With r2SCAN+rVV10, we obtain for the rubidium barium lanthanum telluride RbBa2LaTe4 (P2/m) a volume of 41 Å³/atom.

Calculations on K3OAt (Pm-3m) with r2SCAN+rVV10 yield a volume of 30 Å³/atom.

Calculations on VAl14 (P42/mnm) with DFT-r2SCAN yield a volume of 16 Å³/atom.

With r2SCAN+rVV10, we obtain for C15H16AgN3O3S (P-1) a volume of 10 Å³/atom.

With DFT-r2SCAN, we obtain for ordered CaSe0.5S0.5 (P4/nmm) a volume of 25 Å³/atom.

With DFT-r2SCAN, we obtain for intermetallic LiMg2Tl (Fm-3m) a volume of 21 Å³/atom. Experimentally, LiMg2Tl (Fm-3m) has a volume of 19.97 Å³/atom (diffraction).

Calculations on the lead indium chromium chloride PbInCrCl6 (P312) with r2SCAN+U+rVV10 yield a volume of 29 Å³/atom.

Calculations on LiCa2PdN (P4/mmm) with DFT-r2SCAN yield a volume of 18 Å³/atom.